{"compound": "monoclinic TaNbAs4 (tantalum niobium arsenide)", "space_group": "Cm, no. 8", "system": "under uniaxial strain of +3% in the [001] direction", "method": "GAM", "remark": "without LO-TO splitting", "highest zone-center phonon [cm-1]": 264}
{"compound": "tetragonal Ir-Pt-Sn compound IrPtSn4", "space_group": "P4/mmm, no. 123", "system": "(001) in-plane biaxial strain of +0.8%", "method": "SG4", "remark": "without LO-TO splitting", "highest zone-center phonon [cm-1]": 193}
{"compound": "cubic Ca-La-Ag-Cu compound CaLaAgCu", "space_group": "F-43m, no. 216", "method": "PET-OMat-S (machine-learned potential)", "remark": "without LO-TO splitting", "highest zone-center phonon [cm-1]": 167}
{"compound": "SnO", "space_group": "Pmn21", "method": "r2SCAN+rVV10", "remark": "without LO-TO splitting", "highest zone-center phonon [cm-1]": 527}
{"compound": "ilmenite LiNbO3", "system": "(0001) in-plane biaxial strain of -0.5%", "method": "r2SCAN", "remark": "without LO-TO splitting", "highest zone-center phonon [cm-1]": 794, "observed": "unstrained LiNbO3 (R-3): highest zone-centre phonon 738 cm⁻¹ (powder, Raman scattering)"}
{"compound": "monoclinic Sn5GeSi3C", "space_group": "Cm, no. 8", "system": "(001) in-plane biaxial strain of -3%", "method": "PBEsol", "remark": "without LO-TO splitting", "highest zone-center phonon [cm-1]": 555}
{"compound": "WC-type TaC", "space_group": "P-6m2, no. 187", "system": "+3.38% shear, axes [11-20] and [1-100]", "method": "r2SCAN", "remark": "without LO-TO splitting", "highest zone-center phonon [cm-1]": 504}
{"compound": "trigonal Zn2LaAs2 (zinc lanthanum arsenide)", "space_group": "P-3m1, no. 164", "method": "PBEsol", "remark": "without LO-TO splitting", "highest zone-center phonon [cm-1]": 206}
{"compound": "tetragonal Mn-Fe-Al compound MnFeAl2", "space_group": "P4/mmm, no. 123", "system": "+2% biaxial strain parallel to (100), zero out-of-plane strain", "method": "PBEsol", "remark": "without LO-TO splitting", "highest zone-center phonon [cm-1]": 331}
{"compound": "orthorhombic La-Pd-Zn compound La2PdZn", "space_group": "Amm2, no. 38", "method": "PBEsol", "remark": "without LO-TO splitting", "highest zone-center phonon [cm-1]": 160}
{"compound": "orthorhombic ZnBiI (zinc bismuth iodide)", "space_group": "Cmcm, no. 63", "method": "HSE06+D3(BJ)", "remark": "without LO-TO splitting", "highest zone-center phonon [cm-1]": 202}
{"compound": "tetragonal Nb-Pd compound Nb3Pd2", "space_group": "I4/mmm, no. 139", "system": "(001) in-plane biaxial strain of -1.5%", "method": "PBEsol", "remark": "without LO-TO splitting", "highest zone-center phonon [cm-1]": 238}
{"compound": "hexagonal FeGe", "space_group": "P6/mmm", "method": "HISS", "remark": "without LO-TO splitting", "highest zone-center phonon [cm-1]": 308, "observed": "FeGe (cubic B20, P213): highest zone-centre phonon 290 cm⁻¹ (single crystal, far-infrared reflectivity)"}
{"compound": "SnPt2S4Se2", "space_group": "P3m1", "system": "-1.5% uniaxial strain along [1-100]", "method": "HSE06+D3(BJ)", "remark": "without LO-TO splitting", "highest zone-center phonon [cm-1]": 360}
{"compound": "orthorhombic Pb4GeSn3", "space_group": "Amm2, no. 38", "system": "(010) in-plane biaxial strain of -0.8%", "method": "r2SCAN", "remark": "without LO-TO splitting", "highest zone-center phonon [cm-1]": 191}
{"compound": "Gd2Si2O7", "space_group": "C2/m", "system": "at 10 GPa", "method": "HSE06", "remark": "without LO-TO splitting", "highest zone-center phonon [cm-1]": 1101}
{"compound": "Cd3HgS2Se2", "space_group": "R3m", "system": "+1.12% shear strain between [0001] and [11-20]", "method": "PBEsol", "remark": "without LO-TO splitting", "highest zone-center phonon [cm-1]": 277}
{"compound": "CuAu-ordered CuAlSe2", "system": "under uniaxial strain of -1.6% in the [110] direction", "method": "vdW-DF-cx", "remark": "without LO-TO splitting", "highest zone-center phonon [cm-1]": 375}
{"compound": "ZrIrLiAl", "space_group": "F-43m", "method": "SevenNet-l3i5 (machine-learned potential)", "remark": "without LO-TO splitting", "highest zone-center phonon [cm-1]": 312}
{"compound": "rhombohedral FrKBr2 (francium potassium bromide)", "space_group": "R-3m, no. 166", "system": "constrained to the FrKI2 lattice", "method": "vdW-DF2", "remark": "without LO-TO splitting", "highest zone-center phonon [cm-1]": 84}
{"compound": "Mo3Cr", "space_group": "Immm", "system": "+1% biaxial strain in the (001) plane", "method": "SevenNet-0 (machine-learned potential)", "remark": "doubtful: it relaxed to a cell whose proportions differ from the given one's by over 8%; without LO-TO splitting", "highest zone-center phonon [cm-1]": 226}
{"compound": "tetragonal YTiGe (yttrium titanium germanide)", "space_group": "P4/nmm, no. 129", "system": "constrained to the YZrGe lattice", "method": "r2SCAN", "remark": "without LO-TO splitting", "highest zone-center phonon [cm-1]": 241}
{"compound": "NiAs-type ScTe", "space_group": "P63/mmc", "system": "-2% biaxial strain in the (11-20) plane", "method": "PBEsol", "remark": "without LO-TO splitting", "highest zone-center phonon [cm-1]": 240}
{"compound": "rhombohedral MgZn4Se2Te3", "space_group": "R3m, no. 160", "system": "+2% [1-100] uniaxial strain, lateral dimensions fixed", "method": "PBEsol", "remark": "without LO-TO splitting", "highest zone-center phonon [cm-1]": 293}